Relaxed structures from a DFT study of interstitial Au in SrBi2Ta2O9 (Cmc21)

They can include metastable forms and reference structures, such as a clean host or a free molecule. Learned potentials proposed many of the starting structures, and made any amorphous part.

A periodic cell (AuBi16O72Sr8Ta16, charge +3), relaxed in r2SCAN with forces of up to 0.25 eV/Å left:
113
Lattice="0 0 -11.1166 0 11.1055 -5.5583 12.5713 -2.7764 0" pbc="T T T"
O 1.816 8.338 -15.442
O 10.497 8.268 -15.363
O 6.336 8.387 -15.147
Ta 10.493 4.109 -14.068
O 8.639 4.461 -14.148
O 0.035 6.729 -14.053
O 3.999 7.294 -14.055
Sr 0.088 9.714 -14.098
Ta 2.138 6.956 -14.008
Bi 7.512 6.87 -13.653
Bi 4.979 9.506 -13.665
Bi 5.013 4.051 -13.496
O 1.684 2.727 -12.656
O 2.116 5.494 -12.703
O 10.856 5.561 -12.715
O 10.511 2.803 -12.607
O 1.737 8.321 -12.639
O 10.489 8.357 -12.584
O 6.316 2.704 -12.362
O 6.314 8.303 -12.444
O 6.314 5.531 -12.311
O 3.97 3.765 -11.364
O 4.053 9.363 -11.359
O 8.635 1.013 -11.333
O 0.021 4.379 -11.255
Ta 10.683 6.844 -11.348
Sr 0.084 6.878 -11.25
Sr 0.054 1.351 -11.187
Ta 10.473 1.403 -11.196
Ta 2.103 4.13 -11.243
Ta 2.236 9.694 -11.239
O 0.012 9.957 -11.243
O 8.648 6.653 -11.125
Bi 7.571 -1.188 -10.828
Bi 4.966 1.547 -10.837
Bi 5.144 7.064 -10.821
Bi 7.56 4.357 -10.738
O 2.158 0.019 -9.927
O 10.87 -0.048 -9.905
O 1.737 2.782 -9.874
O 10.898 5.478 -9.936
O 2.145 5.574 -9.924
O 1.77 8.349 -9.885
O 10.476 2.724 -9.808
Au 8.497 8.167 -9.771
O 10.494 8.214 -9.793
O 6.262 0.096 -9.678
O 6.484 8.38 -9.69
O 6.272 2.846 -9.61
O 6.262 5.569 -9.522
O 3.975 1.785 -8.6
O 4.019 7.302 -8.558
Ta 10.46 -1.376 -8.467
O 8.62 -1.032 -8.534
O 0.04 1.142 -8.506
Ta 2.121 1.391 -8.46
Sr 0.04 4.175 -8.482
Ta 10.532 4.187 -8.452
O 8.636 4.44 -8.507
O 0.04 6.722 -8.52
Ta 2.17 6.95 -8.48
Sr 0.069 9.688 -8.458
Bi 7.454 1.414 -8.238
Bi 4.934 3.983 -8.005
Bi 5.104 9.469 -7.973
Bi 7.575 6.505 -7.706
O 2.133 -0.056 -7.137
O 10.896 0.005 -7.118
O 1.754 2.748 -7.089
O 10.585 2.811 -7.05
O 2.13 5.505 -7.144
O 10.868 5.597 -7.138
O 1.754 8.293 -7.101
O 6.12 0.091 -7.016
O 10.559 8.368 -7.01
O 6.269 2.714 -6.847
O 6.341 8.185 -6.758
O 6.149 5.386 -6.623
O 8.622 1.142 -5.872
O 4.017 9.384 -5.889
O 3.971 3.794 -5.763
Bi 7.486 -0.77 -5.653
Sr 0.053 1.398 -5.726
Ta 10.519 1.36 -5.724
Ta 2.116 4.16 -5.681
O 0.028 4.356 -5.694
O 8.654 6.514 -5.689
Sr 0.061 6.923 -5.708
Ta 10.53 6.915 -5.651
Ta 2.154 9.697 -5.708
O 0.041 9.902 -5.688
Bi 4.956 1.65 -5.257
Bi 5.029 7.062 -5.217
Bi 7.563 4.249 -5.103
O 2.171 0.034 -4.364
O 10.809 -0.047 -4.347
O 10.51 2.708 -4.285
O 1.744 2.778 -4.308
O 10.908 5.494 -4.347
O 2.125 5.586 -4.348
O 6.296 0.191 -4.143
O 6.269 2.877 -3.98
O 6.295 5.66 -3.963
O 12.563 -1.657 -3.02
O 8.663 -1.312 -3.001
Ta 2.178 1.41 -2.91
O 4 1.787 -2.935
Sr 0.063 4.212 -2.922
Ta 10.649 -1.322 -2.816
Bi 7.476 1.288 -2.48
O 2.073 -0.045 -1.601
O 10.896 0.047 -1.56
O 6.3 -0.099 -1.307

A periodic cell (AuBi36O162Sr18Ta36, charge +3), relaxed in r2SCAN:
253
Lattice="12.5713 8.3291 0 12.5713 -8.3291 0 0 0 -16.6749" pbc="T T T"
Bi 17.572 -1.216 -16.366
Bi 17.519 4.373 -16.385
Bi 7.549 -1.15 -16.349
Bi 5.007 1.588 -16.276
Bi 20.091 1.596 -16.34
Bi 7.535 4.343 -16.293
O 10.451 -2.73 -15.46
O 14.7 -2.709 -15.489
O 2.108 0.065 -15.475
O 10.444 2.81 -15.499
O 14.691 2.852 -15.492
O 10.828 -5.528 -15.389
O 14.267 -5.511 -15.375
O 10.879 0.031 -15.399
O 14.281 0.049 -15.386
O 23.027 0.028 -15.433
O 10.87 5.575 -15.4
O 14.254 5.6 -15.403
O 18.822 2.934 -15.218
O 6.234 -2.66 -15.137
O 18.822 -2.668 -15.089
O 6.277 0.094 -15.09
O 18.858 0.072 -15.133
O 6.29 2.878 -15.076
O 12.585 -1.628 -14.076
O 8.612 -1.014 -14.083
O 16.512 -0.98 -14.074
O 3.945 1.782 -14.058
O 21.145 1.758 -14.056
O 12.558 3.936 -14.06
Ta 10.448 4.116 -14.065
O 8.616 4.522 -14.129
O 16.498 4.609 -14.126
Sr 12.589 6.972 -14.066
O 12.562 -7.16 -14.034
Ta 14.656 -6.917 -13.991
Sr 12.549 -4.159 -13.984
Ta 10.464 -1.36 -14.001
Ta 14.652 -1.382 -13.994
Sr 12.585 1.398 -13.981
Ta 22.987 1.413 -13.991
Ta 14.671 4.194 -14.005
Bi 7.413 -4.095 -13.785
Bi 20.031 -1.47 -13.635
Bi 5.007 -1.449 -13.576
Bi 17.46 1.159 -13.602
Bi 17.606 -4.316 -13.51
Bi 7.564 1.251 -13.514
O 10.507 -2.81 -12.687
O 14.662 -2.847 -12.699
O 2.071 -0.058 -12.695
O 23.01 -0.047 -12.657
O 10.463 2.721 -12.702
O 14.667 2.728 -12.714
O 10.827 -5.591 -12.596
O 14.273 -5.584 -12.597
O 10.879 -0.034 -12.624
O 14.267 -0.042 -12.613
O 18.657 2.926 -12.553
O 10.831 5.499 -12.637
O 14.257 5.541 -12.604
O 6.286 -2.732 -12.385
O 18.835 -0.026 -12.418
O 18.856 -2.791 -12.3
O 6.241 0.003 -12.313
O 6.326 2.737 -12.297
O 8.584 -4.39 -11.364
O 16.538 1.034 -11.402
O 16.54 -4.512 -11.308
O 3.98 -1.663 -11.285
O 8.619 1.014 -11.339
O 12.573 1.604 -11.276
Ta 10.63 6.832 -11.319
Sr 12.579 -6.902 -11.24
Ta 14.701 -4.179 -11.213
Ta 10.491 -4.143 -11.225
O 12.544 -3.961 -11.244
Ta 2.138 -1.39 -11.217
Sr 12.581 -1.393 -11.195
Ta 10.477 1.366 -11.22
Ta 14.696 1.367 -11.227
Bi 20.027 2.055 -11.207
Sr 12.611 4.086 -11.222
O 12.531 7.218 -11.249
O 21.175 -1.642 -11.103
Bi 17.683 -1.288 -10.785
Bi 7.552 -1.206 -10.755
Bi 5.076 1.525 -10.794
Bi 17.517 4.45 -10.759
Bi 7.512 4.299 -10.685
O 10.475 -2.73 -9.899
O 14.665 -2.714 -9.929
O 23.02 -0.029 -9.859
O 2.076 0.071 -9.925
O 10.471 2.814 -9.913
O 14.683 2.85 -9.95
O 10.88 5.544 -9.862
O 14.262 5.606 -9.855
O 10.777 -5.531 -9.824
O 14.289 -5.515 -9.816
Au 21.021 -0.133 -9.764
O 10.857 0.026 -9.841
O 14.32 0.048 -9.832
O 18.825 2.968 -9.679
O 19.008 0.016 -9.629
O 18.798 -2.771 -9.506
O 6.299 -2.658 -9.546
O 6.268 0.083 -9.545
O 6.319 2.808 -9.531
O 12.518 -7.215 -8.562
O 8.617 -1.036 -8.556
O 21.187 1.488 -8.554
O 16.519 4.573 -8.592
O 12.579 -1.6 -8.502
O 16.555 -1.03 -8.528
O 3.964 1.713 -8.451
O 12.583 3.93 -8.499
O 8.614 4.457 -8.484
Sr 12.591 -4.095 -8.436
Ta 10.469 -1.37 -8.429
Ta 14.706 -1.374 -8.441
Ta 2.132 1.401 -8.431
Sr 12.582 1.378 -8.434
Ta 10.489 4.154 -8.435
Ta 14.676 4.171 -8.447
Sr 12.585 6.911 -8.401
Ta 10.607 -6.875 -8.35
Bi 7.454 -4.302 -7.999
Bi 5.031 -1.527 -7.969
Bi 7.536 1.208 -7.961
Bi 17.543 -4.436 -7.923
Bi 17.617 1.112 -7.883
Bi 20.092 -1.83 -7.665
O 14.686 -2.864 -7.163
O 2.046 -0.073 -7.154
O 14.702 2.708 -7.172
O 14.195 -5.621 -7.064
O 10.477 -2.828 -7.122
O 14.291 -0.055 -7.055
O 10.863 -0.032 -7.051
O 23.064 -0.042 -7.088
O 10.512 2.71 -7.127
O 10.849 5.521 -7.068
O 14.289 5.503 -7.052
O 10.876 -5.565 -7.037
O 6.282 -2.894 -6.801
O 6.293 -0.132 -6.757
O 6.273 2.603 -6.751
O 18.839 2.655 -6.801
O 18.876 -0.175 -6.696
O 18.723 -3.017 -6.59
O 16.546 1.016 -5.851
O 16.472 -4.656 -5.786
O 8.616 -4.551 -5.756
Ta 14.64 -4.185 -5.657
O 12.568 -3.915 -5.694
O 21.199 -1.835 -5.672
O 3.96 -1.746 -5.748
Sr 12.591 -1.387 -5.654
O 8.621 1.015 -5.715
Ta 10.467 1.368 -5.65
Ta 14.672 1.376 -5.668
O 12.612 1.609 -5.71
Ta 14.682 6.92 -5.652
O 12.557 7.15 -5.698
Sr 12.587 -6.969 -5.575
Ta 10.443 -4.142 -5.619
Sr 12.577 4.143 -5.647
Ta 10.502 6.917 -5.63
Bi 7.557 -1.206 -5.169
Bi 4.987 1.523 -5.175
Bi 20.11 1.559 -5.171
Bi 17.573 4.339 -5.171
Bi 17.574 -1.265 -5.079
Bi 7.54 4.228 -5.041
O 14.734 -2.717 -4.381
O 2.099 0.072 -4.377
O 10.478 2.831 -4.358
O 14.714 2.847 -4.386
O 10.863 -5.516 -4.277
O 14.257 -5.509 -4.256
O 10.424 -2.712 -4.336
O 10.891 0.033 -4.276
O 14.346 0.043 -4.272
O 23.024 0.037 -4.33
O 10.888 5.571 -4.262
O 14.275 5.596 -4.272
O 6.293 -2.685 -4
O 6.276 0.075 -3.969
O 18.868 0.081 -3.95
O 18.823 2.867 -4.008
O 18.842 -2.715 -3.912
O 6.247 2.828 -3.945
O 12.592 -1.637 -2.975
O 3.942 1.759 -2.954
O 21.179 1.776 -2.993
O 8.617 4.498 -2.954
O 16.531 4.551 -2.991
O 12.555 -7.184 -2.93
Ta 10.456 -6.923 -2.868
Ta 14.665 -6.925 -2.868
Sr 12.566 -4.162 -2.851
Ta 10.478 -1.364 -2.873
Ta 14.672 -1.389 -2.869
O 8.634 -0.979 -2.948
O 16.538 -1.043 -2.911
Sr 12.604 1.393 -2.88
O 12.585 3.913 -2.93
Ta 10.487 4.17 -2.87
Ta 14.679 4.175 -2.88
Sr 12.575 6.95 -2.848
Bi 7.52 -4.325 -2.434
Bi 20.101 -1.556 -2.382
Bi 5.023 -1.544 -2.429
Bi 7.526 1.226 -2.406
Bi 17.582 1.219 -2.413
Bi 17.559 -4.344 -2.347
O 14.67 -2.865 -1.592
O 10.481 -2.815 -1.565
O 2.101 -0.078 -1.599
O 10.469 2.705 -1.58
O 14.705 2.698 -1.603
O 10.856 -5.578 -1.496
O 14.264 -5.609 -1.477
O 14.271 -0.055 -1.488
O 10.925 -0.041 -1.501
O 23.005 -0.039 -1.549
O 10.862 5.517 -1.496
O 14.287 5.502 -1.491
O 18.831 2.681 -1.255
O 6.276 -2.866 -1.227
O 18.814 -2.848 -1.166
O 6.26 -0.081 -1.206
O 18.86 -0.081 -1.202
O 6.291 2.691 -1.177
O 16.516 -4.561 -0.176
O 8.602 -4.527 -0.203
O 3.953 -1.756 -0.19
O 21.178 -1.778 -0.171
O 8.636 0.951 -0.213
O 16.527 0.996 -0.19
O 12.578 1.632 -0.155
O 12.565 7.186 -0.156
Sr 12.546 -6.947 -0.078
Ta 10.452 -4.174 -0.098
Ta 14.657 -4.184 -0.088
O 12.567 -3.942 -0.134
Sr 12.585 -1.416 -0.075
Ta 10.494 1.343 -0.131
Ta 14.674 1.373 -0.098
Sr 12.583 4.156 -0.096
Ta 10.455 6.925 -0.093
Ta 14.67 6.936 -0.105

A periodic cell (AuBi16O72Sr8Ta16, charge +3), relaxed in r2SCAN:
113
Lattice="0 0 -11.1166 0 11.1055 -5.5583 12.5713 -2.7764 0" pbc="T T T"
O 10.4 8.456 -15.533
O 1.719 8.385 -15.393
O 6.34 8.406 -15.093
O 12.569 3.976 -14.059
O 3.972 7.342 -14.121
Ta 10.479 4.2 -14.039
O 8.616 4.565 -14.034
Ta 2.132 6.983 -13.984
Sr 0.023 9.727 -14.006
Bi 5.076 9.581 -13.572
Bi 7.498 6.764 -13.537
O 10.424 8.241 -12.787
O 10.439 2.713 -12.726
O 2.105 5.52 -12.695
O 1.678 2.753 -12.623
O 10.834 5.476 -12.575
O 1.739 8.324 -12.602
O 6.151 2.791 -12.361
O 6.019 5.565 -12.43
O 6.317 8.292 -12.311
O 8.658 1.013 -11.349
O 12.567 1.649 -11.29
O 3.88 3.705 -11.298
O 8.653 6.546 -11.325
Ta 10.563 7.066 -11.258
O 12.535 7.205 -11.272
O 3.99 9.451 -11.255
Ta 10.535 1.349 -11.244
Sr 0.034 1.37 -11.194
Ta 2.091 4.165 -11.211
Sr 0.067 6.949 -11.225
Ta 2.141 9.743 -11.212
Au 6.217 4.238 -10.957
Bi 8.922 4.391 -10.942
Bi 4.933 7.271 -10.76
Bi 7.584 -1.207 -10.732
Bi 4.908 1.36 -10.703
O 10.495 2.864 -9.967
O 10.409 8.462 -9.964
O 2.095 0.075 -9.936
O 2.109 5.636 -9.909
O 10.812 5.56 -9.917
O 10.899 0.071 -9.825
O 1.673 2.826 -9.819
O 1.704 8.392 -9.845
O 6.166 2.807 -9.587
O 6.255 0.051 -9.522
O 6.031 5.642 -9.548
O 6.31 8.428 -9.543
O 8.702 4.528 -8.74
O 12.55 -1.633 -8.504
Ta 10.486 -1.324 -8.454
O 8.628 -0.938 -8.542
O 3.95 1.657 -8.54
O 12.556 3.955 -8.512
O 3.958 7.404 -8.511
Ta 2.084 1.413 -8.44
Sr 0.038 4.185 -8.409
Ta 2.14 6.983 -8.437
Sr 0.019 9.747 -8.409
Ta 10.587 4.171 -8.335
Bi 7.498 6.738 -8
Bi 5.053 9.567 -7.954
Bi 7.606 1.216 -7.933
Bi 4.949 3.966 -7.863
O 10.441 2.68 -7.179
O 10.451 8.242 -7.206
O 2.052 -0.05 -7.139
O 1.735 2.758 -7.059
O 2.125 5.519 -7.145
O 1.685 8.303 -7.054
O 10.884 -0.053 -7.037
O 10.872 5.511 -7.032
O 6.311 -0.086 -6.759
O 6.301 2.671 -6.769
O 6.263 5.427 -6.789
O 6.331 8.249 -6.778
O 8.633 1.018 -5.81
O 8.609 6.56 -5.83
O 12.568 1.65 -5.743
O 3.958 3.813 -5.706
Ta 10.444 6.98 -5.651
O 12.552 7.189 -5.719
O 3.966 9.377 -5.744
Ta 2.102 9.712 -5.663
Sr 0.051 1.432 -5.638
Ta 10.488 1.364 -5.636
Ta 2.1 4.179 -5.646
Sr 0.04 6.961 -5.592
Bi 7.551 -1.233 -5.209
Bi 5.059 1.46 -5.228
Bi 7.531 4.328 -5.203
Bi 5.028 7.159 -5.195
O 2.071 0.087 -4.37
O 10.455 2.871 -4.4
O 2.102 5.632 -4.353
O 10.876 0.068 -4.26
O 1.689 2.848 -4.272
O 10.835 5.637 -4.271
O 6.308 0.085 -3.991
O 6.266 2.861 -4.036
O 6.244 5.618 -4.01
O 12.558 -1.625 -2.964
O 3.942 1.778 -3.02
Ta 10.486 -1.355 -2.861
O 8.639 -0.892 -2.899
Ta 2.085 1.422 -2.873
Sr 0.027 4.219 -2.866
Bi 4.888 3.943 -2.71
Bi 7.607 1.163 -2.379
O 2.104 -0.047 -1.595
O 10.927 -0.052 -1.482
O 6.277 -0.042 -1.172

A periodic cell (AuBi16O72Sr8Ta16, charge +5), relaxed in HSE06 with forces of up to 0.13 eV/Å left:
113
Lattice="0 0 -11.1166 0 11.1055 -5.5583 12.5713 -2.7764 0" pbc="T T T"
O 1.824 8.338 -15.477
O 10.447 8.262 -15.383
O 6.331 8.436 -15.169
Ta 10.493 4.111 -14.076
O 8.623 4.398 -14.103
O 0.014 6.788 -14.1
O 3.986 7.258 -14.135
Sr 0.086 9.691 -14.117
Ta 2.125 6.962 -14.029
Bi 5.058 9.521 -13.648
Bi 7.521 6.804 -13.537
Bi 5.008 3.998 -13.404
O 2.064 5.517 -12.711
O 10.814 5.599 -12.741
O 1.751 8.328 -12.667
O 10.544 2.824 -12.605
O 10.478 8.385 -12.574
O 6.267 8.218 -12.465
O 6.304 2.65 -12.338
O 6.354 5.461 -12.234
O 8.657 0.99 -11.356
O 3.935 3.771 -11.385
Ta 10.679 6.857 -11.354
Sr 0.093 6.896 -11.293
O 12.565 7.196 -11.252
O 4.025 9.296 -11.305
Sr 0.066 1.358 -11.21
Ta 10.498 1.429 -11.18
O 12.562 1.622 -11.23
Ta 2.079 4.139 -11.243
Ta 2.218 9.691 -11.238
O 8.639 6.677 -11.06
Bi 5.113 7.172 -10.802
Bi 7.664 -1.146 -10.722
Bi 4.981 1.566 -10.749
Bi 7.568 4.38 -10.697
O 10.916 5.465 -9.977
O 2.179 0.006 -9.938
O 10.883 -0.039 -9.921
O 1.735 2.777 -9.895
O 2.104 5.577 -9.931
O 1.718 8.338 -9.906
O 10.35 2.757 -9.805
O 6.319 0.152 -9.658
Au 8.476 8.106 -9.669
O 10.439 8.165 -9.743
O 6.497 8.397 -9.696
O 6.259 2.906 -9.597
O 6.385 5.71 -9.423
O 8.654 -1.007 -8.592
O 3.947 1.787 -8.586
O 3.98 7.316 -8.617
Ta 10.483 -1.383 -8.482
O 0.035 1.121 -8.541
Ta 2.087 1.366 -8.469
O 12.558 3.913 -8.544
Sr 0.052 4.159 -8.498
Ta 10.627 4.223 -8.458
Ta 2.173 6.962 -8.492
Sr 0.096 9.745 -8.495
O 8.658 4.747 -8.428
Bi 7.447 1.438 -8.191
Bi 5.193 9.459 -7.985
Bi 4.829 3.862 -7.9
Bi 7.449 6.331 -7.696
O 2.104 5.521 -7.154
O 10.986 5.613 -7.162
O 2.127 -0.053 -7.131
O 10.894 0.02 -7.144
O 1.718 2.751 -7.123
O 10.527 2.84 -7.066
O 1.719 8.309 -7.13
O 6.258 -0.019 -7.004
O 10.704 8.419 -7.012
O 6.401 7.996 -6.941
O 6.191 2.613 -6.844
O 6.166 5.27 -6.582
O 8.689 6.612 -6.073
O 8.624 1.16 -5.881
O 4.025 9.36 -5.938
Ta 10.541 1.385 -5.75
O 3.921 3.754 -5.807
Sr 0.044 1.406 -5.74
Ta 2.079 4.16 -5.693
O 0.001 4.363 -5.721
Sr 0.064 6.947 -5.697
Ta 10.613 6.95 -5.706
Ta 2.197 9.69 -5.734
Bi 7.607 -0.702 -5.585
O 0.022 9.894 -5.632
Bi 4.969 1.601 -5.155
Bi 5.059 7.04 -5.09
Bi 7.57 4.183 -4.989
O 10.752 -0.059 -4.39
O 2.164 0.019 -4.358
O 10.776 5.501 -4.391
O 2.087 5.574 -4.362
O 10.515 2.708 -4.287
O 1.725 2.787 -4.332
O 6.378 0.195 -4.139
O 6.239 2.889 -3.983
O 6.378 5.701 -3.94
O 12.561 -1.616 -3.094
O 8.673 -1.41 -2.938
Ta 2.136 1.425 -2.918
O 3.958 1.801 -2.947
Sr 0.054 4.237 -2.931
Ta 10.658 -1.29 -2.829
Bi 7.522 1.252 -2.34
O 2.013 -0.021 -1.593
O 10.886 0.083 -1.595
O 1.656 2.754 -1.561
O 6.353 -0.177 -1.291

A periodic cell (AuBi16O72Sr8Ta16, charge +4, net moment 1 μB), relaxed in HSE06:
113
Lattice="0 0 -11.1166 0 11.1055 -5.5583 12.5713 -2.7764 0" pbc="T T T"
O 10.441 8.351 -15.494
O 1.717 8.346 -15.421
O 6.282 8.49 -15.209
O 12.562 3.938 -14.085
O 8.63 4.518 -14.095
O 3.945 7.297 -14.131
Ta 10.49 4.167 -13.994
Sr 12.542 6.925 -14.019
Ta 2.113 6.952 -14.017
Bi 5.155 9.765 -13.729
Bi 5.102 4.057 -13.562
Bi 7.636 6.716 -13.549
O 1.756 2.729 -12.656
O 10.496 2.721 -12.69
O 2.108 5.505 -12.675
O 10.495 8.282 -12.701
O 10.859 5.529 -12.646
O 1.708 8.28 -12.636
O 6.382 8.341 -12.552
O 6.34 5.45 -12.421
O 6.252 2.705 -12.258
O 8.611 6.566 -11.368
O 3.954 9.48 -11.417
O 8.615 1.023 -11.319
Ta 1.924 4.062 -11.335
Sr 12.533 4.197 -11.255
O 0.036 4.436 -11.262
Ta 2.037 9.703 -11.279
O 0.015 9.908 -11.26
Sr 12.525 -1.464 -11.244
Ta 10.438 1.367 -11.22
Ta 10.436 6.928 -11.226
O 3.948 3.903 -11.073
Bi 5.045 7.649 -11.119
Bi 7.447 4.329 -10.762
Bi 7.601 -1.231 -10.744
Bi 5.041 1.585 -10.682
O 10.892 0.016 -9.89
O 2.164 0.055 -9.909
O 1.661 2.755 -9.898
O 10.482 2.802 -9.917
O 10.84 5.57 -9.87
O 1.808 8.335 -9.871
O 10.469 8.367 -9.916
O 2.138 5.485 -9.847
Au 4.11 5.381 -9.723
O 6.254 8.562 -9.672
O 6.326 0.103 -9.584
O 6.111 5.589 -9.642
O 6.265 2.859 -9.473
O 8.654 -0.99 -8.594
O 0.032 6.703 -8.609
O 12.568 -1.648 -8.55
Ta 10.493 -1.388 -8.461
Sr 12.531 1.401 -8.451
Ta 10.412 4.189 -8.466
O 8.601 4.513 -8.539
O 3.921 6.982 -8.538
Sr 12.527 6.981 -8.459
Ta 2.024 1.425 -8.439
O 3.927 1.824 -8.45
Ta 1.935 7.012 -8.37
Bi 7.699 1.145 -7.9
Bi 7.482 6.684 -7.891
Bi 5.09 9.572 -7.889
Bi 5.1 3.662 -7.684
O 2.032 -0.039 -7.159
O 10.523 2.733 -7.153
O 10.885 -0.033 -7.105
O 1.641 2.76 -7.097
O 1.977 5.532 -7.099
O 10.905 5.507 -7.109
O 1.695 8.327 -7.075
O 10.523 8.294 -7.149
O 6.381 -0.128 -6.827
O 6.258 5.319 -6.789
O 6.278 8.179 -6.818
O 6.42 2.543 -6.607
O 3.916 3.755 -5.872
O 8.623 6.562 -5.906
O 8.664 1.002 -5.796
O 3.93 9.335 -5.789
Sr 12.541 -1.42 -5.665
Ta 10.506 1.382 -5.676
Ta 2.026 4.159 -5.667
O 0.005 4.384 -5.685
Ta 10.478 6.913 -5.692
O 12.568 7.147 -5.694
Sr 12.535 4.17 -5.614
Ta 2.101 9.742 -5.626
Bi 7.673 -1.145 -5.119
Bi 7.57 4.299 -5.098
Bi 4.991 7.143 -5.128
Bi 5.039 1.446 -5.022
O 2.095 0.027 -4.387
O 10.473 2.802 -4.357
O 10.871 0.015 -4.325
O 1.735 2.789 -4.312
O 2.115 5.563 -4.338
O 10.81 5.566 -4.32
O 6.373 0.145 -3.972
O 6.284 5.647 -4.003
O 6.257 2.914 -3.934
O 8.658 -0.962 -2.976
O 0.016 1.176 -2.971
O 3.95 1.67 -3.007
Ta 10.498 -1.36 -2.886
Ta 2.098 1.328 -2.947
Sr 12.54 1.4 -2.947
Bi 7.565 1.234 -2.324
O 2.062 -0.056 -1.586
O 10.904 -0.007 -1.522
O 6.298 -0.116 -1.223

A periodic cell (AuBi16O72Sr8Ta16, charge +3), relaxed in HSE06 with forces of up to 0.16 eV/Å left:
113
Lattice="0 0 -11.1166 0 11.1055 -5.5583 12.5713 -2.7764 0" pbc="T T T"
O 10.488 8.387 -15.473
O 1.706 8.392 -15.425
O 6.295 8.431 -15.116
O 8.648 4.59 -14.124
O -0.001 6.729 -14.083
O 3.927 7.34 -14.078
Ta 10.494 4.203 -13.989
Ta 2.078 6.984 -14.042
Sr 12.555 6.979 -14.028
Bi 7.681 6.69 -13.767
Bi 5.094 9.557 -13.469
Bi 4.946 3.883 -13.449
O 10.459 2.759 -12.699
O 2.097 5.52 -12.713
O 10.515 8.304 -12.691
O 1.621 2.742 -12.626
O 10.923 5.557 -12.642
O 1.72 8.284 -12.621
O 6.514 8.322 -12.419
O 6.266 2.7 -12.288
O 6.415 5.6 -12.328
O 3.87 3.773 -11.37
O 8.622 1.043 -11.306
O 12.55 1.645 -11.316
Ta 2.017 4.128 -11.255
O 8.712 6.514 -11.33
O 3.898 9.316 -11.345
Ta 2.003 9.862 -11.272
O 0.057 10.006 -11.267
Sr 12.52 -1.4 -11.206
Ta 10.475 1.382 -11.22
Sr 12.522 4.156 -11.237
Ta 10.472 6.947 -11.22
Au 6.359 7.028 -10.941
Bi 3.611 7.189 -10.907
Bi 7.554 -1.175 -10.672
Bi 4.996 1.559 -10.654
Bi 7.619 4.136 -10.645
O 2.12 0.093 -9.956
O 2.066 5.62 -9.964
O 1.778 8.301 -9.973
O 10.872 0.044 -9.856
O 1.644 2.837 -9.854
O 10.505 2.839 -9.927
O 10.478 8.398 -9.918
O 10.919 5.601 -9.846
O 6.416 5.61 -9.587
O 6.517 8.436 -9.57
O 6.268 0.099 -9.521
O 6.293 2.847 -9.515
O 3.842 7.29 -8.753
O 8.635 -1.007 -8.576
O 3.908 1.83 -8.583
O 8.634 4.424 -8.571
O 0.006 1.171 -8.514
Ta 2.057 1.468 -8.466
Ta 10.476 4.2 -8.452
O 0.033 6.719 -8.533
Ta 10.468 -1.356 -8.435
Sr 12.52 1.399 -8.424
Sr 12.544 6.989 -8.418
Ta 1.975 6.938 -8.331
Bi 7.511 1.241 -7.925
Bi 4.968 3.995 -7.867
Bi 5.083 9.506 -7.936
Bi 7.584 6.753 -7.813
O 2.133 -0.05 -7.21
O 2.119 5.482 -7.159
O 10.84 -0.005 -7.074
O 1.68 2.742 -7.064
O 10.545 2.759 -7.147
O 10.863 5.539 -7.089
O 1.676 8.305 -7.072
O 10.483 8.304 -7.146
O 6.238 2.661 -6.752
O 6.299 5.401 -6.765
O 6.261 8.157 -6.786
O 6.279 -0.051 -6.741
O 3.928 9.349 -5.856
O 3.915 3.793 -5.823
Sr 12.504 -1.326 -5.655
O 8.628 1.13 -5.749
Ta 10.476 1.423 -5.661
O 0.017 4.412 -5.738
O 8.644 6.598 -5.747
Ta 10.491 6.95 -5.658
Ta 2.102 9.755 -5.657
O 0.011 9.968 -5.744
Ta 2.068 4.142 -5.63
Sr 12.52 4.174 -5.609
Bi 5.043 1.545 -5.158
Bi 7.502 4.248 -5.184
Bi 7.656 -1.063 -5.12
Bi 5.027 7.124 -5.112
O 2.156 0.104 -4.382
O 10.502 2.86 -4.36
O 2.106 5.626 -4.387
O 10.864 0.061 -4.308
O 1.69 2.825 -4.283
O 10.879 5.613 -4.296
O 6.306 0.135 -3.981
O 6.234 2.9 -4.004
O 6.346 5.681 -4.039
O 8.657 -0.931 -2.979
O 0.006 1.169 -2.978
Ta 10.486 -1.352 -2.882
Ta 2.064 1.422 -2.863
Sr 12.531 1.431 -2.885
O 3.904 1.898 -2.9
Bi 7.535 1.206 -2.326
O 2.09 -0.059 -1.63
O 10.877 -0.011 -1.515
O 6.283 -0.131 -1.219
